Simulation summary

With r2SCAN meta-GGA, we obtain for Ca7LaZn2 (space group #38) a mean atomic volume of 35.0 A^3/atom.

With DFT (PBEsol), we obtain for Hf4AlAsN2 (space group P-6m2) a mean atomic volume of 15.2 A^3/atom.

Calculations on Nb3Ru (space group P4/mmm) with PET-OMAD-S (machine-learned potential) yield a mean atomic volume of 16.4 A^3/atom.

With r2SCAN meta-GGA, we obtain for gamma′-trinickel aluminide (space group #221) (+3.6% (110) biaxial strain) a mean atomic volume of 11.5 A^3/atom.

Calculations on LiCuC2 (space group #123) with rev-vdW-DF2 yield a mean atomic volume of 13.7 A^3/atom.

With DFT (PBEsol), we obtain for lanthanum zinc titanate (space group #148) a mean atomic volume of 12.1 A^3/atom. Experiment gives La2ZnTiO6 (P21/c) a volume of 12.33 Å³/atom (diffraction).

With MACE-MPA-0+D3(BJ) (machine-learned potential), we obtain for ZnGa2SeSTe2 (space group #1) (-3% (100) biaxial strain) a mean atomic volume of 25.3 A^3/atom.

With r²SCAN+SOC, we obtain for NbAu4 (space group #87) a mean atomic volume of 17.3 A^3/atom.

With MS0, we obtain for silver thiophosphate (space group #121) a mean atomic volume of 21.8 A^3/atom. As measured, Ag3PS4 (Pmn21) has a volume of 21.32 Å³/atom (diffraction).

With MS1, we obtain for Ti2CuAg3 (space group #187) a mean atomic volume of 15.8 A^3/atom.

Calculations on ZrOHI (space group #166) with r²SCAN+D3(BJ) yield a mean atomic volume of 15.9 A^3/atom.

Calculations on rock salt magnesium telluride with DFT (PBEsol) yield a mean atomic volume of 25.8 A^3/atom. As measured, MgTe (P63mc) has a volume of 32.42 Å³/atom (diffraction).

With DFT (PBEsol), we obtain for SnSiO4 (space group P2/c) a mean atomic volume of 9.7 A^3/atom.

With r2SCAN meta-GGA, we obtain for Hf3ZrTi2Au3Cu3 (space group #35) a mean atomic volume of 17.3 A^3/atom.

With PET-MAD-S 1.6 (machine-learned potential), we obtain for CaCd2ZnTe4 (space group #82) a mean atomic volume of 35.4 A^3/atom.

With optPBE-vdW, we obtain for Sn3GeS2Se6 (space group #156) (+2.4% uniaxial deformation along [1-100]) a mean atomic volume of 26.3 A^3/atom.